1. CoMo5Ta6 (Immm): HSE12 density of states N(E) averaged over approximately EF ± 0.4 eV 0.441 states/eV per atom
2. LaIr2Zn2B (P4/mmm), Y substituting for La, 1 in 4: DFT (r2SCAN) density of states N(E) averaged over approximately EF ± 0.4 eV 0.265 states/eV per atom
3. NiAs-type cobaltous sulfide: DFT-PBEsol volume per atom 11.9 Å³/atom; vs experiment: volume = 12.66 Å³/atom (diffraction)
4. Pt5W (Cmmm), (010) surface plane, 5.9 Å thick layer: r2SCAN+SOC (remark: doubtful: it includes the strain energy of another functional's geometry) surface energy γ 1.81 J/m2
5. GaRh3 (Pm-3m), (311) surface plane, 11.4 Å thick layer: DFT-PBEsol density of states N(E) averaged over approximately EF ± 0.2 eV 1.297 states/eV per atom
6. TiHfN (C2/m): DFT (r2SCAN) length of lattice vector a 11.10 angstrom, lattice parameter b 3.132 angstrom, c lattice constant 5.337 angstrom, D_calc 9.550 g/cm³, mean nearest-neighbour (NN) spacing 2.130 angstrom, β (conventional cell) 115.7 °
7. SiAsS (P-1): HSE06+D3 calculated band-gap energy 2.00 eV
8. CdMgS2 (R3m), (11-20) surface plane, 10.2 Å thick layer: DFT-PBEsol ionisation energy 6.09 eV
9. Ba3Au3Ag2 (Cmcm), (110) surface, 8.8 Å film: SG4 (remark: doubtful: it includes the strain energy of another functional's geometry) surface energy γ 0.63 J/m2
10. Hf4S3Se3Te2 (P1), Va_{S}⁰ (site 3 of 3), vs. pure elements, 24 atoms/cell: HSE06+D3(BJ) (remark: doubtful: it includes the strain energy of another functional's geometry) defect formation enthalpy ΔHf 5.10 eV
11. Sn3InAg (C2/m), (100) surface plane, 9.2 Å thick layer: DFT (LDA) (remark: doubtful) density of states N(E) averaged over approximately EF ± 0.2 eV 0.433 states/eV per atom
12. InMgCa (Pnma): DFT-PBEsol bulk modulus K 37 GPa